PBEsol+DMFT run on CoAg2PdIn2 (P3m1) finished: largest paramagnetic-state d-shell local moment at long times = 1.523 μB, largest instantaneous d-shell moment m_inst = 1.790 μB, effective mass enhancement = 5.177
DFT (PBEsol) run on B₅NAs₄ (R3m, No. 160) finished: E_form = 0.1 eV atom⁻¹
MACE-MPA-0 (machine-learned potential) run on BaCuTeO₆ (P3̄1c, No. 163) finished: isotropic aggregate VS = 2.476 km s⁻¹, Debye temperature from elastic constants = 332.4 K
r²SCAN-L run on Zr₄NiPt₃Ge₄ (Pm, No. 6) (remark: doubtful: the average over energy may be far from the value at the Fermi level itself, and can even change the other way) finished: density of electronic states g(E) within roughly 0.4 eV on either side of the Fermi level = 0.328 states/eV per atom
DFT (r2SCAN) run on K₂CaTiSe₄ (P1, No. 1) finished: mean atomic volume = 27 A^3/atom
WC run on ordered Ta₂V₃Ge₀.₅Si₀.₅ (P3̄m1, No. 164) (remark: doubtful: it includes the strain energy of another functional's geometry) finished: E_form = -0.3 eV atom⁻¹
hybrid DFT (HSE06) run on Ca2PtO4 (Cmmm), at 3 GPa finished: mean atomic volume = 14 A^3/atom
PET-OMat-S (machine-learned potential) run on Sc2Cu2Al (Immm) finished: mean atomic volume = 17 A^3/atom
MACE-MPA-0 (machine-learned potential) run on Sr3Nb2TiO9 (P-3m1) finished: mean atomic volume = 13 A^3/atom
TPSS run on Rb4KH5 (R-3m) (remark: doubtful: it includes the strain energy of another functional's geometry) finished: E_form = -0.2 eV atom⁻¹
DFT (r2SCAN) run on LiCd₃Ta₂Pd₁₈ (I4mm, No. 107) finished: mass density = 11.72 g cm⁻³, average distance from each atom to its closest neighbor = 2.749 Å, a-axis length = 5.573 Å, lattice parameter c = 23.91 Å, mean bond length between the Li site and its 12 nearest neighbours = 2.804 Å
SevenNet-l3i5 (machine-learned potential) run on KZn₂I₅ (C2, No. 5) finished: E_form = -0.9 eV atom⁻¹
DFT (r2SCAN) run on ZrCoCu₄ (F4̄3m, No. 216) (remark: doubtful) finished: E_form = -0.1 eV atom⁻¹
DFT (PBEsol) run on La6In2AlGe (F222) finished: E_form = -0.5 eV atom⁻¹
r²SCAN+D3(BJ) run on NaS₂TaO₇ (Cmcm, No. 63) finished: mass density = 4.287 g cm⁻³, average distance from each atom to its closest neighbor = 1.680 Å, a-axis length = 11.03 Å, cell parameter along the b axis = 7.459 Å, lattice parameter c = 7.160 Å, mean bond length between the Na site and its 4 nearest neighbours = 2.367 Å
DFT (PBEsol) run on spinel MgV₂O₄ (Fd3̄m, No. 227) (remark: not the ground state) finished: elastic stiffness coefficient c44 = 70.84 GPa, highest spin moment of any atom = 1.699 μB, Poisson's ratio νH in the Hill approximation = 0.372, longitudinal wave velocity of the polycrystalline aggregate = 7.441 km s⁻¹, isotropic aggregate VS = 3.362 km s⁻¹, Debye temperature from elastic constants = 517.2 K [experiment: ordered moment = 0.47 μB (for V, the component along c, at a low temperature, by neutron diffraction, on a single crystal)]
PBEsol+D3(BJ) run on LaAuPb (P63mc) finished: computed bandgap = 0.0 eV
N12 run on ordered SnS₀.₂Te₀.₈ (R3̄m, No. 166), under 6 GPa pressure finished: mean atomic volume = 27 A^3/atom
OFR2 run on Pb₃SnHgSe₅ (R3m, No. 160) finished: E_form = -0.5 eV atom⁻¹
TM run on Al2B6N5P3 (P3m1), -2% uniaxial strain along [1-100] finished: 589 nm reflectivity = 22.79 %, real refractive index (589 nm) = 2.826, 589 nm extinction coefficient = 0.039, real refractive index (193 nm) = 3.009, 193 nm extinction coefficient = 1.565
r²SCAN+D3(BJ) run on C₆H₁₂N₃OP (R3m, No. 160), under 2 GPa pressure finished: harmonic average of the effective mass of holes over crystal directions = 1.878 m_e
DFT (r2SCAN) run on D019 MoIr₃, under biaxial strain of -0.5% in the (0001) plane (remark: doubtful: the average over energy may be far from the value at the Fermi level itself, and can even change the other way) finished: density of electronic states g(E) within roughly 0.2 eV on either side of the Fermi level = 0.570 states/eV per atom
EAM (force field) run on Ti₂CuAl (Pmmm, No. 47), under biaxial strain of +3% in the (001) plane (remark: doubtful: it relaxed to a cell whose proportions differ from the given one's by over 8%) finished: strain-induced change in total energy = 11.60 meV atom⁻¹, average of the two in-plane principal stresses (tension taken as positive) = 3.819 GPa
DFT (r2SCAN) run on CaCuAsF (P4/nmm), -0.5% uniaxial strain along [100] finished: density of electronic states g(E) within roughly 0.2 eV on either side of the Fermi level = 0.347 states/eV per atom, strain-induced change in total energy = 0.038 meV atom⁻¹, applied uniaxial stress (σ > 0 for tension) = -0.419 GPa
DFT (PBEsol) run on ordered CdSn₀.₅Ge₀.₅As₂ (Aem2, No. 39) finished: E_form = 0.0 eV atom⁻¹
DFT-LDA run on cesium orthotitanate (C2/m, No. 12) (remark: doubtful) finished: electron effective mass m* = 1.74 m_e
DFT (PBEsol) run on Au₂NiSn (P4/mmm, No. 123) finished: lowest zone-centre optic mode frequency (negative when imaginary) = 23.58 1/cm
optB86b-vdW run on MnPd (P4/mmm, No. 123), uniaxial ε_[001] = +1.5%, ε⊥ = 0 finished: density of electronic states g(E) within roughly 0.4 eV on either side of the Fermi level = 0.542 states/eV per atom, highest spin moment of any atom = 3.676 μB, strain-induced change in total energy = 2.020 meV atom⁻¹, applied uniaxial stress (σ > 0 for tension) = 3.155 GPa [experiment: unstrained MnPd (CuAuI type, P4/mmm): ordered moment = 4.4 μB (for Mn, 298 K, neutron diffraction)]
DFT (PBEsol) run on Ag₅Li₄ (I4/mmm, No. 139) finished: density of electronic states g(E) within roughly 0.2 eV on either side of the Fermi level = 0.325 states/eV per atom
MS2 run on RbGaBiH (P3m1) finished: computed bandgap = 0.0 eV
hybrid DFT (HSE06) run on CaCoSb2 (P4/nmm), at 4 GPa finished: net magnetization = 0.4 μB per atom
vdW-DF-cx run on Cu2InGa4 (C2/m), +1.5% biaxial strain in the (100) plane finished: computed bandgap = 0.0 eV